Simulation summary

RbFe2S3 (Cmcm); r²SCAN; density of states within about 0.4 eV of the Fermi level: 0.571 states/eV per atom; spin polarisation near the Fermi level: 45.13 %; largest spin moment on one atom: 2.275 μB
ordered WGe₀.₅Si₁.₅ (C2/m, No. 12); PBEsol; density of states within about 0.4 eV of the Fermi level: 0.161 states/eV per atom
Sn4GeSi7 (Cm); r²SCAN; density of states within about 0.4 eV of the Fermi level: 0.104 states/eV per atom
Nb₃W₃C₂N₄ (Cm, No. 8), +2.25% equibiaxial strain in (001), other strain components zero; r2SCAN+rVV10; density of states within about 0.4 eV of the Fermi level: 0.160 states/eV per atom
NbCo6Ge4Si2 (P-6m2); vdW-DF-cx; density of states within about 0.4 eV of the Fermi level: 0.768 states/eV per atom
thallium silver indium hydride (Tl₄AgInH₈) (Cmmm, No. 65); RPBE; density of states within about 0.4 eV of the Fermi level: 0.209 states/eV per atom
tungsten molybdenum nitride (WMo₂N₃) (P-3m1, No. 164); PBE; density of states within about 0.4 eV of the Fermi level: 0.476 states/eV per atom
Zr₆CAs₅ (C2/m, No. 12); PBEsol (remark: doubtful); density of states within about 0.4 eV of the Fermi level: 0.350 states/eV per atom
hafnium zirconium aluminum carbide (Hf₃Zr₃Al₆C₁₀) (P-3m1, No. 164), uniaxially strained by -1% along [0001]; PBEsol; density of states within about 0.4 eV of the Fermi level: 0.091 states/eV per atom; energy relative to the unstrained cell: 1.369 meV/atom; uniaxial stress, positive in tension: -3.482 GPa
cadmium nickel oxide (CdNi₂O₄) (Fd-3m, No. 227), nonmagnetic calculation; PBEsol (remark: doubtful); density of states within about 0.4 eV of the Fermi level: 0.792 states/eV per atom
vanadium hafnium tantalum carbide (VHfTaC₃) (P-3m1, No. 164), uniaxially strained by -0.8% along [0001]; rev-vdW-DF2; density of states within about 0.4 eV of the Fermi level: 0.333 states/eV per atom
Sn₄Ge₇Si (P3m1, No. 156), (0001) biaxial strain, ε = -1.6%; PBE; density of states within about 0.4 eV of the Fermi level: 0.143 states/eV per atom
spinel FeCr₂S₄, under an applied pressure of 8 GPa; r²SCAN; density of states within about 0.4 eV of the Fermi level: 0.360 states/eV per atom; spin polarisation near the Fermi level: 94.06 %; largest spin moment on one atom: 3.134 μB [experiment: FeCr2S4 (Fd-3m) at ambient pressure: ordered moment 4.2 μB (powder, for Fe, neutron diffraction)]
karelianite (V₂O₃), AFM, alternating (10-10) planes; WC; density of states within about 0.4 eV of the Fermi level: 0.663 states/eV per atom; largest spin moment on one atom: 1.199 μB [experiment: V2O3 (R-3c): ordered moment 1.2 μB (for V)]
WN (P63mc); PBE; density of states within about 0.4 eV of the Fermi level: 0.381 states/eV per atom
barium tin telluride (Ba₃Sn₂Te₇) (I4/mmm, No. 139); LDA; density of states within about 0.4 eV of the Fermi level: 0.368 states/eV per atom
niobium oxide (NbO₂) (C2/m, No. 12), (001) biaxial strain, ε = +0.75%; WC (remark: doubtful: the average over energy may be far from the value at the Fermi level itself, and can even change the other way); density of states within about 0.4 eV of the Fermi level: 0.330 states/eV per atom
hafnium zirconium vanadium oxide (Hf₂ZrVO₈) (Cmmm, No. 65), (001) biaxial strain, ε = -1.2%; vdW-DF; density of states within about 0.4 eV of the Fermi level: 0.256 states/eV per atom; spin polarisation near the Fermi level: 99.43 %; largest spin moment on one atom: 0.988 μB; energy relative to the unstrained cell: 2.995 meV/atom; mean in-plane stress, positive in tension: -3.944 GPa
HfWO4 (Pc), +6.75% shear strain between [001] and [010]; BLYP (remark: doubtful: the average over energy may be far from the value at the Fermi level itself, and can even change the other way); density of states within about 0.4 eV of the Fermi level: 0.348 states/eV per atom
titanium vanadium oxide (Ti₃VO₈) (Immm, No. 71); WC (remark: doubtful); density of states within about 0.4 eV of the Fermi level: 0.282 states/eV per atom; spin polarisation near the Fermi level: 88.42 %
sodium palladium nickel germanide (Na₂Pd₃Ni₃Ge₄) (P6/mmm, No. 191), uniaxially strained by -1% along [0001]; PBE; density of states within about 0.4 eV of the Fermi level: 0.373 states/eV per atom; energy relative to the unstrained cell: 0.708 meV/atom; uniaxial stress, positive in tension: -1.179 GPa
LiNiP₂O₇ (C2, No. 5), +1.6% equibiaxial strain in (100), other strain components zero; r²SCAN; density of states within about 0.4 eV of the Fermi level: 0.321 states/eV per atom; spin polarisation near the Fermi level: 13.75 %; largest spin moment on one atom: 1.065 μB; energy relative to the unstrained cell: 4.440 meV/atom; mean in-plane stress, positive in tension: 4.110 GPa
HfNb₅CN₅ (P3m1, No. 156), under an applied pressure of 8 GPa; TPSS; density of states within about 0.4 eV of the Fermi level: 0.396 states/eV per atom
yttrium osmium phosphide (YOs₄P₁₂) (Im-3, No. 204); PBEsol (remark: doubtful); density of states within about 0.4 eV of the Fermi level: 0.208 states/eV per atom
ordered TiGe₀.₅Si₁.₅ (P2/c, No. 13); LDA; density of states within about 0.4 eV of the Fermi level: 0.353 states/eV per atom
manganese silicide (Mn₅Si₃) (P6₃/mcm, No. 193), at the lattice parameters of Nb₅Si₃; optB86b-vdW (remark: doubtful: the average over energy may be far from the value at the Fermi level itself, and can even change the other way); density of states within about 0.4 eV of the Fermi level: 0.761 states/eV per atom
HfZr2TaO8 (C222); r²SCAN (remark: doubtful); density of states within about 0.4 eV of the Fermi level: 0.286 states/eV per atom
zirconium niobium titanium oxide (ZrNbTi₂O₈) (C222, No. 21), (010) biaxial strain, ε = +2.4%; r²SCAN (remark: doubtful: the average over energy may be far from the value at the Fermi level itself, and can even change the other way); density of states within about 0.4 eV of the Fermi level: 0.277 states/eV per atom
TiMo4Cr3N8 (P3m1), at 8 GPa; PBEsol; density of states within about 0.4 eV of the Fermi level: 0.520 states/eV per atom
Cu₁₂As₄S₁₃ tennantite, (001) biaxial strain, ε = -1%; PBEsol; density of states within about 0.4 eV of the Fermi level: 0.336 states/eV per atom; energy relative to the unstrained cell: 0.783 meV/atom; mean in-plane stress, positive in tension: -0.718 GPa
RuPtCu2Al8 (C222); PBE; density of states within about 0.4 eV of the Fermi level: 0.429 states/eV per atom
Hf₂S₂SeTe (Pm, No. 6); PBEsol (remark: doubtful: the average over energy may be far from the value at the Fermi level itself, and can even change the other way); density of states within about 0.4 eV of the Fermi level: 0.335 states/eV per atom